| compound | space group | functional | result | experimental value |
|---|---|---|---|---|
| HgCdS2 | R3m | GGA-PBEsol | elastic constant C44 14.32 GPa; Poisson's ratio (Hill average) 0.375; longitudinal speed of sound in a polycrystal 3.656 km/s; transverse speed of sound in a polycrystal 1.636 km/s; elastic Debye temperature 187.5 K | - |
| NiRu3 | P-6m2 | PET-OMAD-S (machine-learned potential) | elastic constant C44 117.3 GPa; Poisson's ratio (Hill average) 0.288; longitudinal speed of sound in a polycrystal 6.378 km/s; transverse speed of sound in a polycrystal 3.478 km/s; elastic Debye temperature 494.7 K | - |
| Cd2SeTe | R3m | PET-OMAD-S (machine-learned potential) | elastic constant C44 11.26 GPa; Poisson's ratio (Hill average) 0.360; longitudinal speed of sound in a polycrystal 3.301 km/s; transverse speed of sound in a polycrystal 1.545 km/s; elastic Debye temperature 164.6 K | - |
| B2 AlCo | Pm-3m | GGA-PBEsol | elastic constant C44 155.0 GPa; Poisson's ratio (Hill average) 0.246; longitudinal speed of sound in a polycrystal 7.481 km/s; transverse speed of sound in a polycrystal 4.342 km/s; elastic Debye temperature 640.8 K | Debye temperature 630 K (calorimetric, adiabatic low-temperature calorimetry) |
| Ca2ZnP2 | I4/mmm | PET-OMat-S (machine-learned potential) | elastic constant C44 4.26 GPa; Poisson's ratio (Hill average) 0.331 | - |
| rock-salt SrSe | Fm-3m | GGA-PBE | elastic constant C44 21.26 GPa; Poisson's ratio (Hill average) 0.230; longitudinal speed of sound in a polycrystal 4.178 km/s; transverse speed of sound in a polycrystal 2.474 km/s; elastic Debye temperature 259.1 K | - |
| TiTaCN | P4/mmm | MACE-MPA-0 (machine-learned potential) | elastic constant C44 140.1 GPa; Poisson's ratio (Hill average) 0.259; longitudinal speed of sound in a polycrystal 7.300 km/s; transverse speed of sound in a polycrystal 4.164 km/s; elastic Debye temperature 632.5 K | - |
| B2 HfRu | - | DFT-LDA | elastic constant C44 88.58 GPa; Poisson's ratio (Hill average) 0.300; longitudinal speed of sound in a polycrystal 5.118 km/s; transverse speed of sound in a polycrystal 2.735 km/s; elastic Debye temperature 360.5 K | - |